Computed values

Compound, Symmetry, measured, Theory, Result
IrAsS, Pmn21, "IrAsS (pyrite-type derivative): density = 10.23 g/cm³ (298 K, X-ray density)", r2SCAN+rVV10, theoretical density 9.87 g/cm³; signed distance to the hull of all other phases (positive above) 43 meV/atom; cohesive energy (E_coh) 5.25 eV atom⁻¹
MgAl3Te4I, R3m, -, r2SCAN+rVV10, V/N 31.7 A^3/atom
Hf5Si3C, P6_3/mcm, -, "PBEsol, Reuss's bound at 300 K", bulk modulus in the Reuss approximation at 300 K calculated with the PBEsol functional 156 GPa
B2 TiTc, -, -, r2SCAN with the coupling to phonons, γ (r2SCAN) 5.31 mJ/(mol K²)
YCdTe, P4/nmm, -, r2SCAN meta-GGA, formation energy from the elements -0.95 eV atom⁻¹
RbSrBeF5, P3m1, -, r2SCAN meta-GGA, ε(0) 9.2
YAl4B, P6/mmm, -, "r2SCAN, for the best-conducting or the mean polarisation", energy of the lowest-lying plasmon mode for the most conducting or the mean polarization 15.81 eV
Pt5Al2B, I-42m, -, r2SCAN meta-GGA, theoretical density 15.07 g/cm³; signed distance to the hull of all other phases (positive above) 71 meV/atom; cohesive energy (E_coh) 5.88 eV atom⁻¹; DOS at the Fermi level 0.41 per eV per atom
Li3MgPd2Ge2, P-4m2, -, r2SCAN meta-GGA, lowest plasma energy E_p over electric-field directions 6.63 eV; solar-weighted absorptance of a planar surface 26 %; Q_LSP (−ε′/ε″) at 633 nm 4.03; R(633 nm) 86 %; visible light transmittance of a film 10 nm thick 79 %; reflectivity difference ΔR between polarisations at λ = 633 nm 2 points
LaPtAs, I4_1md, -, "a learned potential, which relaxed it where DFT didn't", volume of the structure optimised with an ML potential alone 22.16 A^3/atom; MLIP formation energy of the MLIP-relaxed structure -1.366 eV atom⁻¹; distance to the convex hull for the structure optimised solely with a machine-learnt potential 23 meV/atom
Heusler Ru2TiAl, Fm-3m, -, PBEsol with the coupling to phonons, Sommerfeld constant γ 13.03 mJ/(mol K²)
Si7AsH7, P1, -, r2SCAN+rVV10, computed bandgap 2.21 eV
AuCu3-type ThIn3, -, -, isotropic Eliashberg theory in PBEsol, T_c (isotropic Migdal–Eliashberg) 0.0 K
pseudobrookite Sc2TiO5, -, -, "r2SCAN, of the electrons alone, at long wavelengths", refraction index 2.108; Δn 0.065
Na3AlF6, P-31c, "Na3AlF6 (cryolite, P21/c): density = 2.965 g/cm³ (X-ray)", r2SCAN+rVV10, theoretical density 2.77 g/cm³; signed distance to the hull of all other phases (positive above) 23 meV/atom; cohesive energy (E_coh) 4.66 eV atom⁻¹
BiAlBr6, P-1, volume = 33.22 Å³/atom (diffraction), r2SCAN+rVV10, V/N 32.5 A^3/atom